DFT results

S2 Sn2 Sr1 Te1 [#5] | r²SCAN (remark: doubtful: the cell and its end members may not have kept one structure) | energy of mixing from SrSn2Te3 and SrSn2S3 in the Immm structure: 38.83 meV/atom
Ag1 Ba1 Ga1 Mg2 [#107] | PET-MAD-S 1.6 (machine-learned potential) | elastic constant C44: 22.95 GPa | Poisson's ratio (Hill average): 0.319 | longitudinal speed of sound in a polycrystal: 3.708 km/s | transverse speed of sound in a polycrystal: 1.912 km/s | elastic Debye temperature: 215.0 K
PdCu3 [P63/mmc] | LAK | volume: 13.3 Å³/atom [lab value: PdCu3 (P4/mmm): volume 12.50 Å³/atom (diffraction)]
Hf3C2O [P-3m1] | SevenNet-0 (machine-learned potential) (remark: without LO-TO splitting) | highest zone-center phonon: 572 cm-1
Au3 Ca2 Ga1 [#25] | MS0 (remark: doubtful: it relaxed to a cell whose proportions differ from the given one's by over 8%) | density of states within about 0.2 eV of the Fermi level: 0.531 states/eV per atom
c-BN | sX-LDA | calculated band gap: 5.52 eV [lab value: band gap 6.4 eV (zincblende, 300 K, indirect)]
Ag1 Al1 S4 Si1 [#82] | GGA-PBEsol | bulk modulus: 43 GPa
Ag1 At4 In1 [#82], (001) in-plane biaxial strain of +1.6% | GGA-PBEsol | volume: 43.1 Å³/atom
Cu1 Pd3 Sn2 [#123] | MACE-MPA-0 (machine-learned potential) | shear modulus (Hill average): 22.08 GPa | Young's modulus (Hill average): 62.06 GPa | elastic constant C11: 129.4 GPa | elastic constant C12: 110.3 GPa | elastic constant C13: 92.03 GPa | elastic constant C33: 136.7 GPa
As1 In5 N1 P3 [#44], uniaxial strain ε = -1% along [100] | GGA-PBEsol | energy relative to the unstrained cell: 0.644 meV/atom | uniaxial stress, positive in tension: -0.893 GPa
TiSiO4 [P63mc] | GAM (remark: without LO-TO splitting) | highest zone-center phonon: 1101 cm-1
Mn1 S4 Sn1 Tl2 [#121] | r2SCANh | calculated band gap: 1.63 eV
Al1 Pt3 [#221], (001) in-plane biaxial strain of -3.6% | OFR2 | density of states within about 0.2 eV of the Fermi level: 0.647 states/eV per atom | mean Fermi velocity: 3.924 10⁵ m/s | energy relative to the unstrained cell: 49.34 meV/atom | mean in-plane stress, positive in tension: -16.04 GPa
Au1 Cu1 Pd1 Zr1 [#47] | GGA-PBEsol | lowest optical phonon at the zone centre (negative if imaginary): 53.92 cm⁻¹
Rb2InLaS4 [P2/m] | LDA (remark: doubtful: it includes the strain energy of another functional's geometry) | formation energy: -1.44 eV/atom
Zn3Sc2O6 [R3m] | PET-OMat-S (machine-learned potential) | lowest optical phonon at the zone centre (negative if imaginary): 63.68 cm⁻¹ | mean lattice thermal conductivity at 300 K: 9.177 W/(m K) | lattice thermal conductivity across the c axis at 300 K: 10.44 W/(m K) | lattice thermal conductivity along the c axis at 300 K: 6.657 W/(m K) | mean lattice thermal conductivity at 300 K with a single isotope of each element: 9.365 W/(m K)
ordered MoIn₀.₅Ga₀.₅O₃ [#6] | GGA-PBEsol | magnetic moment: 0.37 μB/atom
Mg2Si [Fm-3m], +1.2% uniaxial strain along [001] | WC (remark: without LO-TO splitting) | highest zone-center phonon: 275 cm-1 [lab value: unstrained Mg2Si (Fm-3m): highest zone-centre phonon 267 cm⁻¹ (at 300 K)]
ordered Mg₀.₇₅Cd₀.₂₅O [#65] | PBEsol+D3 | electron effective mass: 0.27 m_e
CsLuSSe [R3m] | PET-OMAD-S (machine-learned potential) | bulk modulus: 41 GPa
Cl3 Na1 Sn1 [#36] | rVV10 (remark: doubtful) | hole mass (harmonic mean over directions): 1.405 m_e
As2 Bi1 Na3 Sr3 Zn3 [#44] | r2SCANh+SOC | energy of mixing from NaSrZnBi and NaSrZnAs in the F-43m structure: -5.710 meV/atom
Ni3 Si1 [#221], uniaxial strain ε = +2% along [110] | AM05 | density of states within about 0.2 eV of the Fermi level: 0.558 states/eV per atom | mean Fermi velocity: 1.510 10⁵ m/s
MnRuRhGe [F-43m] | r²SCAN | magnetic moment: 1.02 μB/atom
Cu1 F6 Nb1 [#225] | LDA | volume: 15.9 Å³/atom
S3 Y2 [#164] | r2SCAN+D3(BJ) | lattice constant a: 4.017 Å | lattice constant c: 8.985 Å | density: 3.624 g/cm³ | mean distance to the nearest neighbour: 2.675 Å | mean distance from Y to its 6 nearest neighbours: 2.768 Å [lab value: S3 Y2 (monoclinic, P21/m): density 3.87 g/cm³ (theoretical density)]
As1 In6 P2 Sb3 [#12] | r2SCAN+SOC | density of states within about 0.4 eV of the Fermi level: 0.434 states/eV per atom
HfPtSi [F-43m], at 2.5 GPa | r²SCAN | lowest optical phonon at the zone centre (negative if imaginary): 188.3 cm⁻¹ | mean lattice thermal conductivity at 300 K: 25.43 W/(m K) | mean lattice thermal conductivity at 300 K with a single isotope of each element: 26.44 W/(m K)
Ag1 In3 La2 [#156] | HSE | bulk modulus: 58 GPa
ordered Cd₀.₄Hg₀.₄Zn₀.₂S [#119] | PET-OMat-S (machine-learned potential) | bulk modulus: 54 GPa
Br2 F4 Ge1 Rb2 [#139], (100) in-plane biaxial strain of +1.5% | r²SCAN | energy relative to the unstrained cell: 1.149 meV/atom | mean in-plane stress, positive in tension: 0.480 GPa
chalcopyrite CuInTe₂, uniaxial strain ε = -1% along [100] | r²SCAN | energy relative to the unstrained cell: 0.349 meV/atom | uniaxial stress, positive in tension: -0.366 GPa